Calculated properties

Compound  Symmetry  Case  lab value  Theory  Calculated smallest direct gap [eV]
(010)-oriented Cd1 O6 Sr2 Te1 surface  C2/m  film thickness 8.6 Å  bulk Cd1 O6 Sr2 Te1 (P21/c): band gap 3.8 eV (powder, diffuse reflectance)  HSE06  2.859
(11-20)-oriented Br2 Cs1 I1 surface  R-3m  film thickness 16.1 Å  -  vdW-DF3-opt1  1.778
(110)-oriented Si1 Sr2 surface  Pnma  film thickness 4.3 Å  -  PBEsol+D3(BJ)  0.452
Br2 Cd1  P6_3mc  freestanding sheet, 2-layer slab  bulk Br2 Cd1 (R-3m): band gap 4.5 eV  r²SCAN+D4  3.731
Ag1 Au1 K2 O4  Amm2  -  -  HSE06  2.867
(100)-oriented Cd2 Hg1 S3 surface  Cmc2_1  film thickness 6.2 Å  -  r2SCAN  1.977
I2 Se2 Zr1  C2/m  -  -  HSE06+D3  2.035
(11-20)-oriented ordered Sc0.25In0.25Al0.5N surface  P3m1  film thickness 5.0 Å  -  PBEsol  1.099